trigonal intermetallic Sc₂Au₃Zn [P3̄m1, #164] | HISS+SOC | average DOS within approximately ±0.2 eV of the Fermi level 0.440 states/eV per atom
trigonal zirconium vanadium nitride (ZrV₅N₆) [P3̄m1, #164] | PBEsol | lowest zone-centre optic mode frequency (negative when imaginary) 87.17 cm-1
tetragonal intermetallic Au₂Cu₃ [I4/mmm, #139], at 3 GPa | PBEsol | atomic volume 13.4 Å³/atom
rhombohedral intermetallic La₂IrNi [R3m, #160] | LDA (remark: doubtful) | mean magnitude of the group velocity on the Fermi surface 2.375 10⁵ m/s
TiSiO4 [P63mc] | PBEsol (remark: doubtful) | directional harmonic mean hole mass ⟨1/mh*⟩⁻¹ 1.775 m0
HfTaNiSi3 [Amm2] | HSE06 (remark: without LO-TO splitting) | highest phonon wavenumber at q = 0 (without LO–TO splitting) 396 cm-1
rhombohedral intermetallic Y₂ZnPt₃ [R3̄m, #166], on the lattice of Y2ZnNi3 | HISS (remark: without LO-TO splitting) | highest phonon wavenumber at q = 0 (without LO–TO splitting) 335 cm-1
W2IrRu [I4/mmm] | HSE12s | atomic volume 14.5 Å³/atom
WZ InAs | GFN1-xTB (tight binding) | atomic volume 28.1 Å³/atom; vs experiment: InAs (F-43m): volume 27.79 Å³/atom (diffraction)
orthorhombic ordered Nb₀.₅Ta₀.₅Mo₂ [Cmmm, #65] | HSE06 | atomic volume 16.1 Å³/atom
triclinic tin lead oxide (Sn₃Pb₅O₁₂) [P1, #1] | r2SCAN | volumetric mass density 8.838 g/cm³ | mean distance to the closest neighbouring atom 2.120 Å | a 5.545 Å | lattice parameter b 7.531 Å | c-axis length 7.752 Å | average bond length from Pb to its 6 closest atoms 2.468 Å
ZrTi2O [Cmmm] | LDA | E_form -1.69 eV/atom
SnGe2O6 [P-31m] | PBEsol (remark: doubtful) | directional harmonic mean hole mass ⟨1/mh*⟩⁻¹ 2.380 m0
rhombohedral rubidium tantalum oxide (RbTaO₃) [R3̄, #148], on the lattice of KTaO3 | PBEsol | lowest zone-centre optic mode frequency (negative when imaginary) 91.57 cm-1
MnNbAl [P63/mmc] | TM | atomic volume 15.0 Å³/atom
tetragonal intermetallic Er₂PdAg [P4/mmm, #123] | r2SCAN (remark: doubtful) | mean magnitude of the group velocity on the Fermi surface 1.782 10⁵ m/s
hexagonal vanadium cobalt germanide (VCoGe) [P6₃/mmc, #194], -2.4% biaxial strain in the (0001) plane, other dimensions held | HSE06 | computed Eg 0.00 eV
TiFeCuIn [F-43m] | AM05 (remark: not the ground state) | E_form -0.04 eV/atom
rhombohedral calcium mercury oxide (Ca₂HgO₃) [R3̄m, #166], on the lattice of Cd2HgO3 | PBEsol (remark: without LO-TO splitting) | highest phonon wavenumber at q = 0 (without LO–TO splitting) 702 cm-1
Ti3S2Se4 [P3m1] | rVV10 | volumetric mass density 4.483 g/cm³ | mean distance to the closest neighbouring atom 2.518 Å | a 3.526 Å | c-axis length 18.01 Å | mean Ti-site bond distance (CN = 6) 2.537 Å
rhombohedral ordered Hg₀.₄Zn₀.₆S [R3m, #160], +1% uniaxial strain along [11-20] | HSE06 (remark: without LO-TO splitting) | highest phonon wavenumber at q = 0 (without LO–TO splitting) 334 cm-1
Ta2W2Mo [I4mm], +1% uniaxial strain along [100] | SevenNet-l3i5 (machine-learned potential) | lowest zone-centre optic mode frequency (negative when imaginary) 82.75 cm-1
monoclinic lanthanum gallium aluminum antimonide (LaGa₂AlSb₄) [C2/m, #12] | LDA | average DOS within approximately ±0.2 eV of the Fermi level 0.487 states/eV per atom
trigonal scandium aluminum nitride (ScAl₅N₆) [P3m1, #156] | PET-OMAD-S (machine-learned potential) | E_form -1.49 eV/atom
1T-SiTe₂, -1% uniaxial strain along [11-20] | BEEF-vdW | average DOS within approximately ±0.2 eV of the Fermi level 0.467 states/eV per atom | mean magnitude of the group velocity on the Fermi surface 5.147 10⁵ m/s | strain-induced change in total energy 0.334 meV atom⁻¹ | σ_uniaxial (tensile > 0) -0.426 GPa
tetragonal Al₆As₅Sb [P4̄m2, #115], at 3 GPa | HSE06 | computed Eg (direct) 1.660 eV
rhombohedral intermetallic MoAl₄ [R3̄m, #166] | HSE06 | average DOS within approximately ±0.2 eV of the Fermi level 0.332 states/eV per atom
monoclinic SnGe₄O₉ [C2, #5] | DD-RSH-CAM | computed Eg 5.92 eV
10H-ZnS [P63mc] | HSE06 | computed Eg 3.41 eV; vs experiment: ZnS (cubic, F-43m): band gap 3.8 eV (single crystal)
monoclinic gallium hafnium oxide (Ga₂Hf₂O₇) [C2/m, #12] | PBEsol | low-frequency dielectric constant 20.6
tetragonal intermetallic Y₃Co₂Ga [P4/mmm, #123] | PBEsol | E_form -0.28 eV/atom
orthorhombic intermetallic TiCoMo [Imma, #74] | HSE06 | average DOS within approximately ±0.2 eV of the Fermi level 0.687 states/eV per atom